Q: What does r²SCAN give for MnCoAs₂O₇ (space group C2, #5)?
A: The largest spin moment on one atom is 4.570 μB.

Q: What does GFN1-xTB (tight binding) give for Ga₅AlN₆ (space group R3, #146)?
A: The lowest optical phonon at the zone centre (negative if imaginary) is 99.31 cm⁻¹.

Q: What does PET-OMAD-S+D3(BJ) (machine-learned potential) give for Sn3S5Se (space group P3m1) (-2.25% biaxial strain in the (0001) plane)?
A: The energy relative to the unstrained cell is 10.08 meV/atom and the mean in-plane stress, positive in tension is -3.484 GPa.

Q: What does revPBE give for LiBiO₃ (space group R3̄c, #167) (remark: doubtful: the gap is so narrow that the bands may be inverted)?
A: The hole mass (harmonic mean over directions) is 0.420 m_e.

Task: estimate the PBEsol result for KCdSb (space group P4/nmm, #129).
Answer: bulk modulus 25 GPa

Task: estimate the PBE+D3(BJ) result for In₃Ga₅Te₃Se₅ (space group P3m1, #156) (under biaxial strain of +3% in the (0001) plane).
Answer: volume 29 Å³/atom

Q: What does PBE+rVV10L give for CuAl (space group P4/mmm, #123)?
A: The volume is 13 Å³/atom.
When CuAl (C2/m) is measured, the volume is 14.03 Å³/atom (diffraction).

Task: estimate the LDA result for ZnGeO₂ (space group C2/m, #12).
Answer: mean electron effective mass 0.21 m_e

Q: What does r²SCAN give for vacancy-ordered double perovskite Cs2TeCl6 (space group Fm-3m) (-2% biaxial strain in the (001) plane) (remark: without LO-TO splitting)?
A: The highest zone-center phonon frequency is 282 cm-1.
In experiments on unstrained Cs2TeCl6 (Fm-3m), the highest zone-centre phonon is 289 cm⁻¹ (single crystal, Raman).

Q: What does PBEsol give for InSb (space group P63/mmc)?
A: The formation energy is 0.0 eV/atom.
Measurements on InSb (cubic, F-43m) find a formation enthalpy of -30.5 kJ/mol (298 K).

Task: estimate the PET-OMAD-S (machine-learned potential) result for IrPt₂Te₆ (space group C2/m, #12) (remark: without LO-TO splitting).
Answer: highest zone-center phonon frequency 180 cm-1

Task: estimate the r²SCAN result for Ag2MgHgAs2S6 (space group P1) (+0.75% uniaxial strain along [100]).
Answer: mean electron effective mass 0.53 m_e